| crystal | symmetry | case | theory | remark | result | measured |
|---|---|---|---|---|---|---|
| CuGe2P3 | Imm2 | - | r²SCAN | - | formation enthalpy -0.13 eV per atom | - |
| 4H-SiC | - | starting from the P63mc structure | GGA-PBEsol | without LO-TO splitting | top zone-centre optical mode 906 cm⁻¹ | SiC (3-layer polytype, F-43m): highest zone-centre phonon = 795 cm⁻¹ (Raman) |
| SrCuZn2Ga | Imm2, no. 44 | - | HSE06 | - | bulk modulus K 53 GPa | - |
| CsK4CuO2S | P4/mmm | on the lattice of RbK4CuO2S | GGA-PBEsol | - | lowest q = 0 optical phonon frequency ν_opt (minus sign if imaginary) 46.03 cm⁻¹ | - |